CaNi4O8 in R-3m | PET-OMat-S (machine-learned potential) | average volume per atom 12.1 Å^3/atom
V2GaS4 in I41/amd, under uniaxial strain of -1% in the [110] direction | DFT-PBEsol | average volume per atom 17.4 Å^3/atom
Mg3YTe4 in Cmmm | OFR2 (remark: doubtful: it includes the strain energy of another functional's geometry) | formation energy from the elements -1.00 eV atom⁻¹
V6NiSn in Pm-3 | DFT (r2SCAN) | density of states within about 0.2 eV of the Fermi energy 1.650 states/eV per atom
UNiAs2 in P4/nmm | DFT-PBEsol (remark: not the ground state) | calculated electronic band gap 0.00 eV
Cu2GaMnSe4 in Aem2 | hybrid DFT (HSE06) (remark: not the ground state) | highest spin magnetic moment among all atomic sites 4.339 Bohr magnetons
SiGe4C3 in I-42m, +1.5% biaxial strain in the (100) plane | DFT (r2SCAN) | energy difference ΔE with respect to the unstrained lattice 5.459 meV/atom | half-trace of the in-plane stress tensor (compression negative) 4.137 GPa
In5N3As2 in I4/mmm, at a pressure of 9 GPa | DFT-PBEsol | average volume per atom 16.0 Å^3/atom
NaCl, biaxial ε_∥ = +0.75%, (110) plane | DFT (r2SCAN) | calculated smallest direct gap 6.012 eV; vs expt.: unstrained NaCl (Fm-3m): band gap = 9.0 eV (approximate value)
KTlO in C2/m, under uniaxial strain of +0.8% in the [100] direction | vdW-DF | conduction-band effective mass 0.41 m0
Pb4Si7C in Pm | DFT (r2SCAN) | density of states within about 0.4 eV of the Fermi energy 0.210 states/eV per atom
Cd3NbAu4 in P4/mmm, keeping the Mg3NbAu4 lattice | hybrid DFT (HSE06) | density of states within about 0.2 eV of the Fermi energy 0.362 states/eV per atom
FeAg2ZnO4 in P2/m, up-up-down magnetic order | DFT (r2SCAN) (remark: doubtful) | ΔE vs. the FM-start solution 80.79 meV per Fe atom
15R-ZnS in R3m, +1.5% uniaxial strain along [0001] | DFT-PBEsol | average volume per atom 19.4 Å^3/atom; vs expt.: unstrained ZnS (15-layer polytype, R3m): volume = 19.85 Å³/atom (diffraction)
FePd5 in Cmmm | PET-OMat-S (machine-learned potential) (remark: without LO-TO splitting) | highest optical phonon frequency at Γ 208 cm-1
MgIr2Ga2 in P4/mbm, at a pressure of 1.5 GPa | DFT-PBEsol | average volume per atom 15.0 Å^3/atom